r2SCAN predicts that CaO6Si2Zn (space group C2/c, monoclinic) has a volume of 12.4 Å³/atom. In the lab, it shows a volume of 11.18 Å³/atom (diffraction). r2SCAN predicts that Al3PZr5 (space group P63/mcm, hexagonal) has a NN Zr–P separation of 2.57 Å, a NN Zr–Al separation of 2.91 Å and a smallest zirconium–zirconium separation d_min of 2.96 Å. r²SCAN+U+rVV10 gives CdCl8H2Mn (space group C2/m, monoclinic) a chlorine 3p occupation number per atom of 5.4 and a mean energy of the filled chlorine 3p states measured from the valence band edge of -1.96 eV. r²SCAN+rVV10 gives DyPrS6Yb2 (space group P21/m, monoclinic) (remark: 4f moments left out) a relative change in magnetic moment per unit volumetric strain, (dM/M)/(dV/V) of -0.20 and a bulk modulus of 76.7 GPa. HSE06 gives Br8Ge2MnTl (space group P-1, triclinic) a calculated band gap of 0.81 eV. r2SCAN gives Ni2Si4Ti3 (space group C2/m, monoclinic) an interband imaginary permittivity ε″ at 0.5 eV of 60, an interband imaginary permittivity ε″ at 0.75 eV of 42, an interband imaginary permittivity ε″ at 1 eV of 33, an interband imaginary permittivity ε″ at 1.25 eV of 29, an interband imaginary permittivity ε″ at 1.5 eV of 24 and an interband imaginary permittivity ε″ at 2 eV of 18. r2SCAN gives Ga2Pd2Y (space group P4/nmm, tetragonal) a NN Pd–Ga separation of 2.43 Å and a NN Y–Pd separation of 3.21 Å. r2SCAN predicts that Li3RuO4 (space group P2/c) has a principal EFG component Vzz at the Ru site of 1.35 ×10²¹ V/m², a ηQ(Ru) of 0.45, a size of the Ru NMR quadrupolar coupling CQ of 15.0 MHz and a highest Ru NQR frequency of 4.35 MHz. r²SCAN+rVV10 shifted to the HSE06 gap predicts that At3Cs2K (space group P-3m1, trigonal) has a long-wavelength refractive index of 1.79, an ε∞ of 3.20, a 589 nm refractive index of 1.84, a Δn (long-wavelength limit) of 0.006, a Δn at 589 nm of 0.007 and a νd of 20. r²SCAN + SOC predicts that Ba3CdTa2O9 (barium cadmium tantalate) (space group P-3m1, trigonal) has a spin splitting ΔEVB of 0.00 meV, a valence-band linear Rashba/Dresselhaus spin-splitting coefficient of 0.00 eV Å, a conduction-band split-off energy of 0.32 eV, a conduction-electron spin splitting of 0.00 meV and a spin-splitting coefficient α for conduction electrons of 0.00 eV Å. r2SCAN predicts that BiHfZr (space group I4mm, tetragonal) has a volume-specific absorption cross-section σ_abs/V of a small sphere in H₂O (400–700 nm) of 9.5 μm²/μm³ and a volume-specific absorption cross-section σ_abs/V of a small sphere in H₂O (700–1350 nm) of 3.6 μm²/μm³. HSE06 predicts that adamite-type cobalt hydroxyphosphate has a calculated direct gap Eg^dir of 4.34 eV. r²SCAN+rVV10 predicts that AuI3Te (space group P1, triclinic) has a calculated band gap of 1.02 eV. r2SCAN gives Ge2MnSc2 (space group C2/m, monoclinic) a germanium 4p occupation number per atom of 3.3 and an EF-referenced center of mass of the occupied Ge 4p partial DOS of -3.22 eV. r²SCAN+U gives NaMn(CO3)(PO4) (space group P21) an electron effective mass along the b axis of 0.87 m₀ and an electron mass parallel to the a-axis of 39 m₀. r2SCAN gives Co5MgZr4 (space group P4/mmm, tetragonal) a μ_0M_s of 0.20 T and a DOS spin polarization at EF of 53 %. r2SCAN gives Ca3In4Mg2 (space group C2/m, monoclinic) an energy width ΔE of the hyperbolic window of 0.00 eV and an absorptive part ε2 of the interband dielectric function averaged from 800 to 2500 nm of 34. r2SCAN gives C3Cr4Ga3Sc2 (space group C2/c, monoclinic) a DOS at EF of 0.34 per eV per atom. r²SCAN+rVV10 predicts that BiCaGe (space group Cmcm, orthorhombic) has an interband imaginary permittivity ε″ at 3 eV of 12 and an interband imaginary permittivity ε″ at 5 eV of 7.1. r2SCAN predicts that InLa2Pt4Sn (space group P-3m1, trigonal) has a wavelength of the dip in reflectivity of 520 nm and a reflectivity at the dip of 38 %. r²SCAN+U predicts that Co2F9FrRa2 (space group R3m, rhombohedral) has a mean Bader basin volume V_Bader of Fr of 31.0 Å3, a mean Bader basin volume V_Bader of Ra of 26.3 Å3, a mean Bader basin volume V_Bader of Co of 9.3 Å3 and a mean Bader basin volume V_Bader of F of 13.8 Å3. r2SCAN gives Sb3Sc4Se (space group Pmm2, orthorhombic) an elastic stiffness C11 of 112 GPa, an elastic stiffness C12 of 49.9 GPa, an elastic stiffness C13 of 44.5 GPa, an elastic stiffness C22 of 141 GPa, an elastic stiffness C23 of 49.9 GPa and an elastic stiffness C33 of 115 GPa. r2SCAN gives CaNi5In7 (space group Imm2) an interband imaginary permittivity ε″ at 3 eV of 17 and an interband imaginary permittivity ε″ at 5 eV of 8.4. r2SCAN predicts that BBiHf2 (space group P63/mmc, hexagonal) has a volume-specific absorption cross-section σ_abs/V of a small sphere in H₂O (400–700 nm) of 17 μm²/μm³ and a volume-specific absorption cross-section σ_abs/V of a small sphere in H₂O (700–1350 nm) of 5.1 μm²/μm³. r²SCAN+rVV10 predicts that NdPmSe4Tl2 (space group P2/m, monoclinic) has a hole effective mass perpendicular to the ab plane of 0.19 m₀, a mh* (∥ a) of 0.38 m₀ and a b-axis hole effective mass of 0.39 m₀. HSE06 gives F6MgSrZn (space group P-31c, trigonal) a calculated band gap of 7.86 eV. r2SCAN predicts that Al19Gd3Ni5 (space group Cmcm, orthorhombic) has a plasma energy ħω_p of 2.52 eV, a r.m.s. Fermi speed of 4.00 ×10⁵ m/s, a bulk resistivity × electron mean free path of 33.6 ×10⁻¹⁶ Ω m², a minimum plasma frequency of 1.60 eV, a maximum plasma energy ħω_p of 3.56 eV and a ρλ along the most favorable axis of 17.9 ×10⁻¹⁶ Ω m². r²SCAN+rVV10 gives Cl7Cs3Ti (space group P4/mbm, tetragonal) an average Bader charge of Cs of 0.88 e, an average Bader charge of Ti of 2.12 e and an average Bader charge of Cl of -0.68 e. r²SCAN+U gives olivine ferric phosphate a magnetic moment of 0.00 μB per atom. r²SCAN+rVV10 predicts that BaGeTe3 (space group C2/m, monoclinic) has a size of the Ge NMR quadrupolar coupling CQ of 19.4 MHz and a highest Ge NQR frequency of 2.99 MHz. r2SCAN gives BSn3Zr5 (space group P63/mcm, hexagonal) a DOS at EF of 0.54 per eV per atom. r²SCAN+U gives FeO6Sc2Sn (space group P1, triclinic) an average Bader charge of Fe of 1.48 e, an average Bader charge of Sc of 2.11 e, an average Bader charge of Sn of 2.52 e and an average Bader charge of O of -1.37 e.